DFT results

compound; symmetry; case; theory; remark; result; experiment
Sc2Sb2S3Te3; Cm, no. 8; free-standing 2D crystal, layer number N = 1; PET-OMat-S+D3(BJ) (machine-learned potential); -; cleavage energy 0.36 J/m^2; -
ZnCd3O4; P-43m; In substituting for Zn, 1 in 4; DFT-r2SCAN; doubtful; substitution energy E_sub -0.47 eV; -
Co; Fm-3m, no. 225; (111)-oriented surface, thickness t = 12.2 Å; PW91; -; net spin moment 1.66 μ_B/atom; -
rock-salt SnSe; Fm-3m; -; DFT-PBEsol; -; unit-cell edge length a 5.951 Å; a = 5.99 Å (NaCl type, 298 K)
Ga3In2AsSb4; Cm, no. 8; -; DFT (LDA); doubtful: it includes the strain energy of another functional's geometry; enthalpy of formation -0.13 eV atom⁻¹; -
TiSe2; -; Hf substituting for Ti in a sheet, 25% Hf; DFT-PBE; doubtful; mean density of states in a window of roughly ±0.4 eV centred on EF 0.221 states/eV per atom; -
Mo3TeSe5; -; free-standing 2D crystal; DFT-PBEsol; -; enthalpy of formation -0.63 eV atom⁻¹; -
MoHfW2S4Se4; Pm, no. 6; -; GFN1-xTB (tight binding); doubtful: it relaxed to a cell whose proportions differ from the given one's by over 8%; "mean density of states in a window of roughly ±0.4 eV centred on EF 0.285 states/eV per atom; arithmetic mean of the Voigt and Reuss shear moduli 26.48 GPa; isotropic Young's modulus in the Voigt–Reuss–Hill (VRH) scheme 67.87 GPa; highest zone-center phonon frequency of the computed cell 371.9 cm⁻¹; Poisson's ratio (Hill) 0.281"; -
NiLaBN; P4/nmm, no. 129; neutral B antisite on the Ni site (BNi), 32 atoms per supercell; AM05; -; mean density of states in a window of roughly ±0.4 eV centred on EF 0.354 states/eV per atom; -
TiSi3O8; Immm, no. 71; -; DFT-PBEsol; -; "highest zone-center phonon frequency of the computed cell 913.8 cm⁻¹; energy of mixing ΔE_mix (reference states: TiO2 and SiO2, both in space group P42/mnm) 67.36 meV/atom"; -
L10 FeNi; -; -; DFT-PBE; -; net spin moment 1.63 μ_B/atom; FeNi (alloy, Fm-3m): saturation moment per atom = 1.64 μB (magnetic induction)
SnSi2GeO8; C2, no. 5; -; DFT (LDA); doubtful: it includes the strain energy of another functional's geometry; enthalpy of formation -2.35 eV atom⁻¹; -